At the the RPA on formation and cohesion (on r2SCAN's orbitals) level, ScRuGe in #189 shows a RPA cohesive energy of 5.62 eV per atom and a formation energy in the random phase approximation of -0.826 eV per atom.
According to the RPA on formation and cohesion (on r2SCAN's orbitals), anti-Ruddlesden-Popper Sr4P2O in #139 has a RPA cohesive energy of 3.95 eV per atom and a formation energy in the random phase approximation of -1.77 eV per atom.
At the the RPA on formation and cohesion (on r2SCAN's orbitals) level, alpha-quartz-type AlPO4 shows a RPA cohesive energy of 5.60 eV per atom and a formation energy in the random phase approximation of -2.87 eV per atom. In experiments on it, the formation enthalpy is -1734 kJ/mol (298.15 K, HF solution calorimetry of Juza et al.).
According to the RPA on formation and cohesion (on r2SCAN's orbitals), PbNiF6 in R-3 has a RPA cohesive energy of 3.44 eV per atom and a formation energy in the random phase approximation of -1.99 eV per atom.
According to the RPA on formation and cohesion (on r2SCAN's orbitals), wolframite-type GaTaO4 has a RPA cohesive energy of 6.10 eV per atom and a formation energy in the random phase approximation of -2.67 eV per atom.
At the the RPA on formation and cohesion (on r2SCAN's orbitals) level, ZrSeS in #156 shows a RPA cohesive energy of 5.30 eV per atom.
According to the RPA on formation and cohesion (on r2SCAN's orbitals), SrPt4Ge2 in P42/mnm has a RPA cohesive energy of 5.18 eV per atom and a formation energy in the random phase approximation of -0.67 eV per atom.
According to the RPA on formation and cohesion (on r2SCAN's orbitals), Si2BP in #122 has a RPA cohesive energy of 4.68 eV per atom and a formation energy in the random phase approximation of -0.22 eV per atom.